Calculated properties

formula  space group  case  method  remark  result  experiment
NiNdBr  P-3m1, No. 164  -  r2SCAN+rVV10  -  formation energy -1.15 eV/atom  -
SrZnVP2O8  P-1, No. 2  -  r2SCAN+U  -  bulk elastic modulus 89 GPa  -
TaSc2C2  P3m1, No. 156  -  r2SCAN meta-GGA  -  magnetic moment per atom 0.00 μB per atom  -
Y8InSe4  I4/m  -  r2SCAN meta-GGA  -  bulk elastic modulus 64 GPa  -
YCu4Al2  I4/mmm  -  r2SCAN meta-GGA  -  density 6.40 g/cm3; energy relative to competing phases 19 meV per atom; E_coh per atom 4.21 eV/atom; DOS at the Fermi level 0.37 per eV per atom  -
Ru7Ge  Cmmm, No. 65  -  Meep, on r2SCAN  -  wire-grid polarizer extinction ratio at 248 nm 26.7 dB; transmittance of the wire-grid polariser at a wavelength of 248 nm 59 %  -
GeSiO4  P3121  -  an optimally tuned hybrid with spin-orbit coupling  -  calculated E_gap 8.50 eV  -
Ge2TeSe  R3m, No. 160  temperature: 300  r2SCAN+rVV10  -  phonon thermal conductivity κph in the direction where it is highest, from the Boltzmann equation with r2SCAN at 300 K 2.87 W m-1 K-1; κL (avg., isotopically pure, 300 K, r2SCAN-BTE) 2.41 W m-1 K-1; four-phonon (4ph) share of scattering among the phonons responsible for heat transport at 300 K from the Peierls–Boltzmann equation in r2SCAN 11.0 %; phonon MFP at 50% of cumulative κL at 300 K from the Boltzmann transport equation with r2SCAN 9.6 nm; BTE-calculated LTC along the a axis at 300 K using r2SCAN 2.87 W m-1 K-1; b-axis κl at T = 300 K obtained by solving the BTE with the r²SCAN functional 2.87 W m-1 K-1  Ge2TeSe (alloy, R3m): thermal conductivity = 1 W/(m K) (300 K, less the electrons' part)
HfSc2Se4  Cmmm, No. 65  gap: HSE06, wavelength: 248, period: 100, width: 30, height: 225  r2SCAN, with independent particles  -  n_film(248 nm) 2.72; film k at 248 nm 1.39  -
SrI2  Pbca  -  r2SCAN+D3  -  Raman efficiency of the most intense line above 50 cm⁻¹ 16.6 10⁻⁹ per cm and steradian; differential Raman cross-section per unit volume summed over all non-LO lines above 50 cm⁻¹ 95.5 10⁻⁹ per cm and steradian; area of the most intense Raman band as a percentage of the total spectral area 17 %; ω_max(Γ) without LO-TO splitting 145 cm^-1  -
DyCdGa  P-62m  -  r2SCAN meta-GGA  4f moments left out  magnetic moment per atom 0.00 μB per atom  -
NbMg2N3  C2/c, No. 15  -  Boltzmann equation in r2SCAN  -  average κL at 300 K (BTE, r2SCAN) 19.96 W m-1 K-1; κ_lat along the lowest-conductivity axis (T = 300 K, BTE, r²SCAN) 13.96 W m-1 K-1; κL,max/κL,min at 300 K (r2SCAN, BTE) 2.29; mean relative spectral width of the phonon modes at 300 K from Boltzmann transport theory at the r²SCAN level 1.34 %; relative coherence contribution to the lattice thermal conductivity at 300 K (BTE, r2SCAN) 2.10 %  -
ZrBi  Cmcm  (041) surface  r2SCAN+rVV10  -  surface formation energy 1.10 J/m²  -
NiGeF6  R-3, No. 148  -  r2SCAN+U  -  largest site-resolved magnetic moment 1.77 Bohr magnetons; Js 0.00 T; ferromagnetic stabilization energy relative to the lowest competing magnetic order -1 meV per magnetic atom  -
TiHfB4  P6/mmm, No. 191  (11-24) face  r2SCAN meta-GGA  -  surface formation energy 3.28 J/m²  -
Zr4MgN5  C2/m, No. 12  -  r2SCAN meta-GGA  -  shear modulus G 165 GPa; Young's modulus (Y) 403 GPa  -
Mg2NiTa2O8  C2/c  -  r2SCAN+U, with HSE06's ε∞  -  static dielectric constant ε0 13.4  -
SnZrSe4  P-3m1, No. 164  -  r2SCAN meta-GGA  -  bulk elastic modulus 24 GPa  -
LaBaO  P4/nmm, No. 129  -  DFT (PBEsol)  -  largest site-resolved magnetic moment 0.22 Bohr magnetons; Js 0.00 T; absolute spin polarisation at the Fermi level 0.00 %; ferromagnetic stabilization energy relative to the lowest competing magnetic order -6 meV per magnetic atom  -
Cu15Si4  I-43d  -  r2SCAN meta-GGA  -  density 7.97 g/cm3; energy relative to competing phases 2 meV per atom; E_coh per atom 4.14 eV/atom; DOS at the Fermi level 0.20 per eV per atom  density = 7.78 g/cm³ (cubic)
Al5Sc3O12  Ia-3d, No. 230  -  r2SCAN meta-GGA  -  four-phonon (4ph) share of scattering among the phonons responsible for heat transport at 300 K from the Peierls–Boltzmann equation in r2SCAN 5.0 %  -
Ga4Sb3As  P-43m, No. 215  -  strained cells' levels (r2SCAN, without spin-orbit coupling)  -  deformation potential Ξ of the conduction band 7.1 eV  -
PtNi4Zr  F-43m, No. 216  (100) face  r2SCAN meta-GGA  -  surface formation energy 2.44 J/m²  -
α-VSr2O4  -  -  r2SCAN+U with the gap of HSE06, with independent particles  -  film k at 365 nm 0.00; n_film(365 nm) 2.28  -
BeGeP2  I-42d  -  a thermal average over PBEsol's bands (fitted to HSE06's, with spin-orbit coupling)  -  HSE06 hole conductivity mass m*_cond 0.428 m₀  -
Zr3GeO8  I-42m, No. 121  -  a calculation of effective masses (r2SCAN on HSE06's structure, without spin-orbit coupling)  -  DOS effective mass of electrons mde 2.72 m₀; hole density-of-states effective mass 4.14 m₀; avg. mh* 2.62 m₀; minimum interband spacing to the next-higher band over near-edge electron states 0.00 eV; minimum directional electron effective mass 1.13 m₀; m*e along the heaviest axis 3.85 m₀  -
Zn2Cu6Ge  Cmcm, No. 63  -  r2SCAN meta-GGA  -  bulk elastic modulus 140 GPa  -
CdLu3C2  P63/mmc, No. 194  -  r2SCAN meta-GGA  -  magnetic moment per atom 0.00 μB per atom  -
SnCu2Te3  Imm2, No. 44  (112) face  r2SCAN+rVV10  -  surface formation energy 0.49 J/m²  -
FeMn3S6  P1, No. 1  -  r2SCAN meta-GGA  -  density 3.70 g/cm3; energy relative to competing phases 176 meV per atom; E_coh per atom 3.88 eV/atom  -
Hf4InN3  P63/mmc, No. 194  -  r2SCAN meta-GGA  -  formation energy -1.52 eV/atom  -
AlCdSbTe  R3m, No. 160  -  r2SCANh  without LO-TO splitting  highest Γ-point phonon frequency 305 cm^-1  -